Calculated properties

DFT (r2SCAN) run on Li2MnZrSe4 (space group P2/m), neutral Zr vacancy, 32-atom cell (remark: not the ground state) finished: average outward displacement of the defect's nearest neighbors = 0.109 Å, greatest distance moved by any host atom = 0.273 Å
DFT (r2SCAN) run on SnGe2Si2 (space group C2/m), (100) surface, 10.1 Å film, hydrogen-capped finished: calculated Eg^dir = 0.960 eV
DFT (r2SCAN) run on Ra2FeTaO6 (space group Fm-3m), neutral Fe vacancy, 40-atom cell, from the pure elements (remark: not the ground state) finished: E_f = 8.1 eV
DFT (PBEsol) run on magnesium copper manganese oxide MgCuMn3O8 (space group C2/m, #12), manganese-site antimony (SbMn) (site 1 of 2), substituted fraction x = 1/6 (remark: doubtful) finished: energy of substitution = 1.2 eV
r2SCAN+D3(BJ) run on AuCu2Sn4 (space group R-3m) (remark: doubtful: it includes the strain energy of another functional's geometry) finished: E_form = 0.0 eV atom⁻¹
HISS run on (11-20)-oriented intermetallic Co2PdNi surface (space group P-6m2, #187), 5.1 Å thick layer (remark: doubtful: it includes the strain energy of another functional's geometry) finished: specific surface energy = 1.2 J m⁻²
DD-RSH-CAM run on hexagonal LaBr3 (space group P63/m) finished: calculated largest eigenvalue gap in the neighborhood of the Fermi level = 5.589 eV, calculated ε(lowest unoccupied) − ε(highest occupied) = 5.589 eV [experimental value: band gap = 5.9 eV]
HSE12s run on MnFe2Ni (space group P3m1), (11-20) surface, 7.3 Å film finished: magnetic moment = 2.9 μB per atom
r2SCAN+SOC run on intermetallic TaPt12Al3 (space group P4/mmm, #123), neutral boron at an interstitial site (B_i), 32 atoms per supercell, pure elements as reference (remark: doubtful: it includes the strain energy of another functional's geometry) finished: E_f = 1.5 eV
rVV10 run on 2H-TaSe2, selenium-site antimony (SbSe), with 25% antimony finished: N(E) within ~0.4 eV of EF = 0.632 states/eV per atom
HLE16 run on Ca3Sn2PbHg3O6Cl6 (space group Cm, #8) finished: calculated VBM–CBM gap = 2.8 eV
rev-vdW-DF2 run on calcium palladium arsenide Ca3Pd2As4 (space group C2/m, #12), neutral calcium monovacancy (VCa) (site 1 of 2), 36 atoms per supercell, pure elements as reference (remark: doubtful: it includes the strain energy of another functional's geometry) finished: E_f = 3.3 eV